First-principles data

MgPtO$_{2}$(OH)$_{2}$ (space group P4$_{2}$/m) was studied in r2SCAN, where its mean atomic volume equals 10 Å³/atom.
Zr$_{4}$Si$_{5}$Se$_{3}$ (space group P4mm) was studied in PBEsol, where its mean atomic volume equals 18 Å³/atom.
Ag$_{2}$VO$_{4}$ (space group R$\bar{3}$m) was studied in r2SCAN, where its mean atomic volume equals 13 Å³/atom.
Within r2SCAN, NiThN2 (space group I4/mcm) is found to have a mean atomic volume of 13 Å³/atom.
Within r2SCAN, Cd4Ni3O10 (space group P21/c) is found to have a mean atomic volume of 11 Å³/atom.
GaVI$_{3}$ (space group Cmcm) was studied in r²SCAN+rVV10, where its mean atomic volume equals 32 Å³/atom.
Within r²SCAN+rVV10, CsLa$_{2}$SbS$_{2}$ (space group P$\bar{3}$m1) is found to have a mean atomic volume of 33 Å³/atom.
Within r2SCAN, Rb$_{2}$Zn$_{3}$Sn$_{2}$S$_{8}$ (space group C222) is found to have a mean atomic volume of 24 Å³/atom.
Within r2SCAN, Bi2Mg6O9 (space group P-1) is found to have a mean atomic volume of 12 Å³/atom.
Within r²SCAN+rVV10, Y$_{7}$Ni$_{4}$Sb$_{3}$Te$_{6}$ (space group P31m) is found to have a mean atomic volume of 27 Å³/atom.
Mn$_{2}$Fe$_{3}$O$_{2}$ (space group I4/mmm) was studied in r2SCAN, where its mean atomic volume equals 11 Å³/atom.
Cu$_{4}$GaTi$_{3}$Ru$_{4}$O$_{24}$ (space group Immm) was studied in r2SCAN, where its mean atomic volume equals 10 Å³/atom.
TiGeO$_{4}$ (space group Cmmm) was studied in r2SCAN, where its mean atomic volume equals 10 Å³/atom.
Within r2SCAN, Al$_{4}$Si$_{33}$C$_{36}$ (space group P3m1) is found to have a mean atomic volume of 10 Å³/atom.
BiAlO3 (space group Pcca) was studied in r2SCAN, where its mean atomic volume equals 13 Å³/atom.
LiAg2CuSi2S6 (space group Pc) was studied in HSE06, where its mean atomic volume equals 20 Å³/atom.
Mn$_{2}$Ga$_{3}$ (space group P4/m) was studied in r2SCAN, where its mean atomic volume equals 14 Å³/atom.
Within r²SCANh, PdTi$_{7}$Si$_{16}$O$_{48}$ (space group P2) is found to have a mean atomic volume of 12 Å³/atom.
Within r²SCAN+U, Ba$_{2}$NiTiO$_{6}$ (space group P$\bar{3}$m1) is found to have a mean atomic volume of 14 Å³/atom.
SrCa$_{2}$Be$_{2}$ZnSi$_{3}$ (space group Cmcm) was studied in LDA, where its mean atomic volume equals 19 Å³/atom.
Within r²SCAN+rVV10, Rb$_{2}$GdScO$_{4}$ (space group Pbcn) is found to have a mean atomic volume of 16 Å³/atom.
Within r2SCAN, SiO$_{2}$ (space group C2/c) is found to have a mean atomic volume of 11 Å³/atom. In experiments on SiO2 (P3121), the volume is 12.62 Å³/atom (diffraction).
Bi(HSeO3)(SeO3) (space group Cmc21) was studied in r²SCAN+D4, where its mean atomic volume equals 17 Å³/atom.
BiMg2TaO6 (space group R3) was studied in r2SCAN, where its mean atomic volume equals 12 Å³/atom.